Task: estimate the HSE06 hybrid DFT result for orthorhombic W2VHfN2 in Amm2, orthorhombic.
Answer: volume 12.4 Å³ per atom

Task: estimate the r2SCAN meta-GGA result for tetragonal Ir3NbV2 in P4/mmm, tetragonal.
Answer: volume 14.4 Å³ per atom

Q: What does DFT (PBEsol) give for trigonal NiLaO6Cl in P312, trigonal (remark: not the ground state)?
A: The volume is 11.7 Å³ per atom.

Task: estimate the DFT (PBEsol) result for rhombohedral Ni9ScY2 in R-3m, rhombohedral.
Answer: volume 13.5 Å³ per atom

Task: estimate the r2SCAN meta-GGA result for ZnTe.
Answer: volume 28.6 Å³ per atom
Experimentally, it has a volume of 28.08 Å³/atom (diffraction).

Task: estimate the SevenNet-0 (machine-learned potential) result for orthorhombic Pd2AgY3Si2Ge in Amm2, orthorhombic.
Answer: volume 19.6 Å³ per atom

Q: What does rigid-ion Morse (force field) give for tetragonal SnBaLi2O4 in I-42m, tetragonal?
A: The volume is 13.9 Å³ per atom.

Task: estimate the rev-vdW-DF2 result for trigonal Ti3STe5 in P3m1, trigonal ((0001) in-plane biaxial strain of +1%).
Answer: volume 25.6 Å³ per atom

Q: What does HSE06 hybrid DFT give for tetragonal MoCrV2 in P4/mmm, tetragonal?
A: The volume is 13.0 Å³ per atom.

Task: estimate the r2SCAN meta-GGA result for rhombohedral Al4PtCo2 in R-3m, rhombohedral.
Answer: volume 13.4 Å³ per atom

Q: What does HISS give for orthorhombic MoP2 in Cmc2_1, orthorhombic (at a pressure of 6 GPa)?
A: The volume is 13.9 Å³ per atom.

Q: What does r2SCAN meta-GGA give for LiGeBiSe3 in Pm?
A: The volume is 24.5 Å³ per atom.

Task: estimate the rev-vdW-DF2 result for trigonal Sn2NbS6 in P-31m, trigonal.
Answer: volume 22.4 Å³ per atom

Q: What does PET-OMat-S (machine-learned potential) give for tetragonal CoRb2F4 in I4/mmm, tetragonal (under uniaxial strain of +1% in the [110] direction)?
A: The volume is 17.7 Å³ per atom.

Q: What does r²SCAN+D3(BJ) give for monoclinic N in C2/m, monoclinic (remark: doubtful: two programs disagree under rev-vdW-DF2)?
A: The volume is 19.5 Å³ per atom.

Task: estimate the HISS+SOC result for NbV2Sb in Ama2.
Answer: volume 15.8 Å³ per atom

Q: What does r2SCAN meta-GGA give for Mn2PtAl3 in Pmmm (spins up-up-down-down) (remark: doubtful: it relaxed to a cell whose proportions differ from the given one's by over 8%)?
A: The volume is 13.9 Å³ per atom.

Q: What does SevenNet-0 (machine-learned potential) give for CsNa3S2 in P-4m2?
A: The volume is 29.9 Å³ per atom.

Q: What does DFT (PBEsol) give for monoclinic Ni5Pd2Co5 in C2/m, monoclinic?
A: The volume is 11.1 Å³ per atom.

Task: estimate the HSE06 hybrid DFT result for Sc2Ir3Sn2 in R3m.
Answer: volume 18.2 Å³ per atom

Q: What does AM05 give for monoclinic ordered Sr0.5Ba0.5O2 in C2/m, monoclinic?
A: The volume is 15.1 Å³ per atom.

Task: estimate the MACE-MPA-0 (machine-learned potential) result for ScZrP2 in Imma.
Answer: volume 18.3 Å³ per atom

Q: What does PET-OMAD-S (machine-learned potential) give for trigonal Ru2Si3 in P-3m1, trigonal?
A: The volume is 13.8 Å³ per atom.
In the lab, Ru2Si3 (P-4c2) shows a volume of 13.47 Å³/atom (diffraction).

Q: What does DFT (PBEsol) give for cubic CoRh3 in Pm-3m, cubic (under uniaxial strain of -1.5% in the [110] direction)?
A: The volume is 12.8 Å³ per atom.